Calculated properties

formula & space group & case & measured & theory & remark & result \\
\hline
Ca1 Mg1 O6 Sn2 & Pmn2$_1$, #31 & - & - & rigid-ion Morse (force field) & - & G$_{VRH}$ 92.26 GPa; E$_{VRH}$ 232.3 GPa; Hill-averaged Poisson ratio 0.259; isotropic aggregate V$_P$ 7.096 km s⁻¹; polycrystalline transverse sound velocity 4.046 km s⁻¹; Debye temperature from elastic constants 589.4 K \\
Bi1 Cl1 Te1 & P3m1, #156 & - & Bi1 Cl1 Te1 (P63mc): formation enthalpy -165.2 kJ/mol, or -0.5709 eV/atom (298 K, from decomposition vapour pressure data) & rev-vdW-DF2 & - & heat of formation -0.7 eV per atom \\
Au3AsSe4 & P-43m & - & - & PBEsol & without LO-TO splitting & highest optical phonon frequency at Γ 185 cm-1 \\
Sr4Zr3O10 & I4/mmm & - & - & RS-DDH & - & strong optical absorption onset E$_{onset}$ at 10 μm⁻¹ 6.567 eV; reflectance R at λ = 589 nm 9.689 %; index of refraction at 589 nm 1.904; 589 nm extinction coefficient 0.000; index of refraction at 193 nm 2.474; 193 nm extinction coefficient 0.075 \\
Br1 F3 Ta1 & C2/m, #12 & - & - & HSE06+D3(BJ) & doubtful & electron effective mass 4.32 m_0 \\
NaCl & R3m & on the lattice of AgCl & - & HLE17 & - & electron effective mass 0.54 m_0 \\
MgSn3PbSe5 & Cm & - & - & r²SCAN & - & calculated lowest direct bandgap 0.652 eV \\
InBi4Se7 & P-3m1 & -2% biaxial strain in the (0001) plane & - & r2SCAN+rVV10 & doubtful: the average over energy may be far from the value at the Fermi level itself, and can even change the other way & near-Fermi-level density of states (DOS, window half-width ≈ 0.4 eV) 0.225 states/eV per atom \\
Ag3 Pt2 & R-3m, #166 & - & - & PBEsol & - & V/N 16 Å³ per atom \\
AgC2N3 & Pnma & -2.4% biaxial strain in the (100) plane & - & PBEsol & doubtful & electron effective mass 0.63 m_0 \\
Fe6 Ir1 Nb1 & P4/mmm, #123 & - & - & OFR2 & - & near-Fermi-level density of states (DOS, window half-width ≈ 0.2 eV) 0.698 states/eV per atom; spin polarisation in the vicinity of the Fermi level 2.14 %; maximum local spin moment 2.671 μ_B \\
fluorite-type SnO2 & Fm-3m & - & SnO2 (P42/mnm): volume 11.91 Å³/atom (diffraction) & PET-OMat-S (machine-learned potential) & - & V/N 11 Å³ per atom \\
Hg2 Pb1 S4 Zn1 & R3m, #160 & - & - & r²SCAN & - & V/N 26 Å³ per atom \\
Br4 Cl2 Cs2 S1 & I4/mmm, #139 & - & - & r²SCAN & - & heat of formation -1.1 eV per atom \\
Bi1 Ge1 Li1 Se3 & P3m1, #156 & - & - & HSE06 & - & single-crystal elastic constant C33 53.11 GPa; single-crystal elastic constant C44 8.50 GPa; Hill-averaged Poisson ratio 0.314; isotropic aggregate V$_P$ 3.178 km s⁻¹; polycrystalline transverse sound velocity 1.655 km s⁻¹; Debye temperature from elastic constants 191.7 K \\
C$_{10}$H$_{10}$O$_2$S$_2$ & C2/c, #15 & -1.5% equibiaxial strain in (010) & - & DD-r2SCANH & - & calculated band gap E$_g$ 6.3 eV \\
Au3 Zr1 & Pmmn, #59 & +3% equibiaxial strain in (010) & - & MACE-MPA-0 (machine-learned potential) & - & E(ε) − E(0) 17.96 meV/atom; average of the two in-plane principal stresses (tension taken as positive) 5.205 GPa \\
Hf3Zr3RuSb2 & P-62m & - & - & r²SCAN & - & V/N 21 Å³ per atom \\
N3 Ti2 Y1 & I4/mmm, #139 & - & - & TM & - & V/N 11 Å³ per atom \\
SrIrGaO6 & P312 & - & - & PBEsol & - & heat of formation -1.5 eV per atom \\
Pb6SiSe8 & F-43m & - & - & WC & doubtful: it includes the strain energy of another functional's geometry & heat of formation -0.3 eV per atom \\
Mn1 Ni1 Pd1 Pt1 & Pmmm, #47 & - & - & TPSS & - & calculated band gap E$_g$ 0.0 eV \\
S2 Sb2 Se1 & Immm, #71 & - & - & r²SCAN & - & V/N 27 Å³ per atom \\
Fe2 Ni2 Pd2 Pt1 & C2/m, #12 & - & - & PBEsol+DMFT & - & max. long-lived d moment (PM state) 2.718 μ_B; max. instantaneous d moment 2.889 μ_B \\